Simulation summary

Task: estimate the LDA result for the (001) facet of rocksalt rubidium hydride (11.9 Å thick film).
Answer: electron affinity (EA) 0.6 eV

Q: What does RPBE give for the (110) surface of zinc-blende ZnS in F-43m (9.5 Å film)?
A: The electron affinity (EA) is 3.3 eV.
As measured, it has an electron affinity of 3.8 eV ((110) face, photoemission ionisation energy minus band gap).

Q: What does PBE+D3(BJ) give for the (110) surface of zinc-blende SnC in F-43m (3.6 Å film, hydrogen-capped)?
A: The electron affinity (EA) is 2.0 eV.

Task: estimate the PBEsol+D3(BJ) result for the (11-20) surface of MgCdZn2O4 in P3m1 (8.4 Å film).
Answer: electron affinity (EA) 4.4 eV

Q: What does rSCAN give for the (100) facet of monoclinic gallia (6.1 Å thick film)?
A: The electron affinity (EA) is 4.9 eV.
In the lab, the (100) surface of Ga2O3 (C2/m) shows an electron affinity of 4 eV (single crystal, (100) face, photoemission spectroscopy).

Q: What does HSE06@PBE give for the (100) facet of Te8S in C2 (14.7 Å thick film)?
A: The electron affinity (EA) is 4.0 eV.

Q: What does PBE0@PBE give for the (100) surface of BaCdAsF in P4/nmm (6.6 Å film)?
A: The electron affinity (EA) is 2.3 eV.

Task: estimate the PBEsol result for the (10-10) facet of wurtzite SiGe in P6_3mc (hydrogen-terminated film, 13.6 Å thick).
Answer: electron affinity (EA) 3.7 eV

Q: What does LDA give for a 2D sheet of GeSb2Te4 (GST124)?
A: The electron affinity (EA) is 4.3 eV.

Task: estimate the HSE06 result for a (001) film of CdO (about 12 Å thick, with Sr for the outermost Cd).
Answer: electron affinity (EA) 1.9 eV

Task: estimate the PBEsol result for the (010) facet of InAlN2 in Cm (6.6 Å thick film).
Answer: electron affinity (EA) 4.3 eV

Task: estimate the LDA result for the (11-20) surface of AgInSe2 in P3m1 (4.3 Å film).
Answer: electron affinity (EA) 4.1 eV

Task: estimate the r2SCAN result for the (100) facet of stishovite (silicon dioxide) (12.6 Å thick film).
Answer: electron affinity (EA) 3.4 eV
As measured, SiO2 (amorphous) has an electron affinity of 0.9 eV (300 K, approximate).

Task: estimate the HSE06@PBE result for the (11-20) facet of CdZnSe2 in P3m1 (4.1 Å thick film).
Answer: electron affinity (EA) 3.3 eV

Task: estimate the PBE result for the (100) facet of t-zirconium oxide (5.4 Å thick film).
Answer: electron affinity (EA) 2.3 eV
When ZrO2 (phase not stated) is measured, the electron affinity is 2.4 eV.

Task: estimate the PBE result for the (100) surface of MgNiF4 in Cmmm (13.2 Å film).
Answer: electron affinity (EA) 6.6 eV

Q: What does r2SCAN+rVV10 give for a 2D sheet of 1T-tin(IV) selenide (number of layers: 1)?
A: The electron affinity (EA) is 5.3 eV.
When SnSe2 (P-3m1) is measured, the electron affinity is 5.18 eV (n-type).

Q: What does PBE give for the (10-10) surface of wurtzite GaN in P63mc (13.8 Å film)?
A: The electron affinity (EA) is 4.0 eV.
When it is measured, the electron affinity is 4.06 eV ((10-10) face, scanning tunnelling spectroscopy in vacuum).

Task: estimate the HSE06@PBE result for the (100) surface of LiSiNO in Pca21 (7.8 Å film).
Answer: electron affinity (EA) 2.0 eV

Q: What does HSE06@PBE give for the (100) surface of Al5NP4 in Imm2 (5.6 Å film)?
A: The electron affinity (EA) is 4.7 eV.

Task: estimate the PBE result for the (10-10) facet of MgCd2Zn3O6 in P31m (10.2 Å thick film).
Answer: electron affinity (EA) 4.6 eV

Q: What does vdW-DF-C09 give for a 2D sheet of ZrNCl (zirconium nitride chloride) in R-3m (number of layers: 1)?
A: The electron affinity (EA) is 4.9 eV.

Task: estimate the HSE06@PBE result for the (11-20) surface of MgCd2O3 in P3m1 (5.1 Å film).
Answer: electron affinity (EA) 4.2 eV

Task: estimate the r2SCAN result for the (010) facet of InGa2As3 in Imm2 (6.2 Å thick film).
Answer: electron affinity (EA) 4.9 eV

Q: What does PBE give for the (11-20) surface of PbSnSSe in R3m (6.3 Å film)?
A: The electron affinity (EA) is 3.9 eV.

Task: estimate the PBE result for the (11-20) surface of Sn4GeSeTe4 in R3m (4.4 Å film).
Answer: electron affinity (EA) 3.8 eV

Task: estimate the r2SCAN result for the (100) surface of In2AlSb3 in I-4m2 (6.8 Å film).
Answer: electron affinity (EA) 4.5 eV

Q: What does r2SCAN+D3(BJ) give for a 2D sheet of SnGeSe4 in P2/m (N = 2 layers)?
A: The electron affinity (EA) is 5.7 eV.

Task: estimate the TPSS result for the (0001) facet of SiSn in P6_3/mmc (hydrogen-terminated film, 20.7 Å thick).
Answer: electron affinity (EA) 4.1 eV

Q: What does HSE06 give for a neutral Sb-on-Bi antisite in a sheet of BiSbSeTe2 (35-atom cell) (remark: doubtful)?
A: The electron affinity (EA) is 4.4 eV.

Q: What does PBE give for the (100) surface of SnSi2 in I-4m2 (4.1 Å film, hydrogen-capped)?
A: The electron affinity (EA) is 3.5 eV.

Q: What does HSE06@PBE give for a 2D sheet of In3GaSe3S in Pm (number of layers: 1)?
A: The electron affinity (EA) is 4.1 eV.